HSE06 predicts that Zn8SSe7 in P1 has a computed largest energy gap near the Fermi level of 2.454 eV and a computed gap between the highest occupied and lowest unoccupied levels of 2.454 eV.

HSE06 gives K2MnF6 in Fm-3m, cubic a computed largest energy gap near the Fermi level of 5.824 eV, a computed gap between the highest occupied and lowest unoccupied levels of 5.824 eV and a largest on-site spin moment of 2.657 μ_B.

In the lab, undoped In2Ge2O7 (C2/m) shows a band gap of 4.43 eV. HSE06 predicts that Re on the In site in thortveitite-type In2Ge2O7 in C2/m, monoclinic (substitution level 1/6) (remark: doubtful: the moment doesn't fit the electron count, so bands are partly filled on this k-mesh) has a computed largest energy gap near the Fermi level of 2.020 eV, a computed gap between the highest occupied and lowest unoccupied levels of 0.000 eV, a net spin magnetic moment per cell of 2.75 μ_B and a largest on-site spin moment of 2.520 μ_B.

r²SCAN gives Si on the Ge site in CaGeP2O8 in C2/c, monoclinic (substitution level 1/4) a computed largest energy gap near the Fermi level of 5.427 eV and a computed gap between the highest occupied and lowest unoccupied levels of 5.427 eV.

DSH gives Ga5AlAs5Sb in Pm, monoclinic a computed largest energy gap near the Fermi level of 1.223 eV and a computed gap between the highest occupied and lowest unoccupied levels of 1.223 eV.

DD-RSH-CAM predicts that neutral antisite Al on the Sc sublattice (site 1 of 4) in ordered Sc0.625Al0.375N in P4mm, tetragonal (periodic cell with 32 atoms) has a computed largest energy gap near the Fermi level of 1.893 eV and a computed gap between the highest occupied and lowest unoccupied levels of 1.893 eV.

HSE06 gives S on the Se site in CdAl4P4Se in R3m, rhombohedral (substitution level 1/4) a computed largest energy gap near the Fermi level of 2.352 eV and a computed gap between the highest occupied and lowest unoccupied levels of 2.352 eV.

TASK predicts that B on the Si site (site 1 of 2) in alpha-SrSiO3 in C2/c, monoclinic (substitution level 1/6) has a computed largest energy gap near the Fermi level of 6.151 eV and a computed gap between the highest occupied and lowest unoccupied levels of 1.085 eV.

DSH gives NaBa3SbO6 in R-3c a computed largest energy gap near the Fermi level of 6.263 eV and a computed gap between the highest occupied and lowest unoccupied levels of 6.263 eV.

As measured, undoped HfSe3 (P21/m) has a band gap of 1.02 eV. HSE06 predicts that Ni on the Se site (site 1 of 3) in HfSe3 in P2_1/m, monoclinic (substitution level 1/24) has a computed largest energy gap near the Fermi level of 0.702 eV and a computed gap between the highest occupied and lowest unoccupied levels of 0.702 eV.

PBEsol predicts that a neutral Te interstitial in K2Cd2STe2 in C2/m, monoclinic (periodic cell with 28 atoms) has a computed largest energy gap near the Fermi level of 1.112 eV and a computed gap between the highest occupied and lowest unoccupied levels of 1.112 eV.

HSE06 gives In2Ga2S3Se3 in R3 a computed largest energy gap near the Fermi level of 0.392 eV and a computed gap between the highest occupied and lowest unoccupied levels of 0.392 eV.

When TeO3 (R-3c) is measured, the band gap is 3.25 eV (VF3-type rhombohedral (phase I, beta-TeO3), powder). r2SCAN-L gives beta-TeO3 a computed largest energy gap near the Fermi level of 1.634 eV and a computed gap between the highest occupied and lowest unoccupied levels of 1.634 eV.

Measurements on CsH (Fm-3m) find a band gap of 4.4 eV (at zero pressure). HSE06 gives CsH in P-6m2 a computed largest energy gap near the Fermi level of 3.540 eV and a computed gap between the highest occupied and lowest unoccupied levels of 3.540 eV.

LDA gives Se on the O site (next to 4 La) in La3AgO6 in P2/m, monoclinic (with 8.33% selenium) a computed largest energy gap near the Fermi level of 1.702 eV and a computed gap between the highest occupied and lowest unoccupied levels of 0.215 eV.

HSE06 gives Tl on the Zn site in ZnGaAlS4 in I-4, tetragonal (substitution level 1/5) a computed largest energy gap near the Fermi level of 1.681 eV, a computed gap between the highest occupied and lowest unoccupied levels of 0.791 eV, a net spin magnetic moment per cell of 1 μ_B and a largest on-site spin moment of 0.231 μ_B.

When undoped Bi2S3 (phase not stated) is measured, the band gap is 1.3 eV (direct, approximate). LDA gives Mg on the Bi site (site 2 of 3) in Bi2S3 in P-1, triclinic (substitution level 1/12) a computed largest energy gap near the Fermi level of 0.795 eV and a computed gap between the highest occupied and lowest unoccupied levels of 0.000 eV.

Measurements on Ba2BiTaO6 (R-3) find a band gap of 3.2 eV (film, 40 nm, optical absorption). r2SCAN-L gives monoclinic Ba2BiTaO6 a computed largest energy gap near the Fermi level of 2.668 eV and a computed gap between the highest occupied and lowest unoccupied levels of 2.668 eV.

HSE06 predicts that Br on the O site (6-fold site) in Sr6HfO8 in Fm-3m, cubic (with 12.5% bromine) has a computed largest energy gap near the Fermi level of 2.142 eV, a computed gap between the highest occupied and lowest unoccupied levels of 0.534 eV, a net spin magnetic moment per cell of 1 μ_B and a largest on-site spin moment of 0.026 μ_B.

HSE06 predicts that a neutral Al vacancy in Ca2AlGeP in P21/m (30-atom cell) has a computed largest energy gap near the Fermi level of 0.402 eV and a computed gap between the highest occupied and lowest unoccupied levels of 0.000 eV.

r2SCAN+D3(BJ)-ATM gives Ga on the Al site (site 2 of 4) in ordered In0.2Al0.8P0.2As0.8 in Imm2, orthorhombic (substitution level 1/20) a computed largest energy gap near the Fermi level of 1.658 eV and a computed gap between the highest occupied and lowest unoccupied levels of 1.658 eV.

vdW-DF-cx predicts that ZrSe2Br2 in C2/m, monoclinic has a computed largest energy gap near the Fermi level of 1.216 eV and a computed gap between the highest occupied and lowest unoccupied levels of 1.216 eV.

DD-RSH-CAM predicts that a neutral O-site vacancy in SrB2PbO6 in R-3, rhombohedral (periodic cell with 40 atoms) (remark: doubtful) has a computed largest energy gap near the Fermi level of 3.823 eV.

In the lab, ZnO (F-43m) shows a band gap of 3.27 eV (zinc blende). HSE06 gives ZnO in F-43m, cubic a computed largest energy gap near the Fermi level of 2.375 eV and a computed gap between the highest occupied and lowest unoccupied levels of 2.375 eV.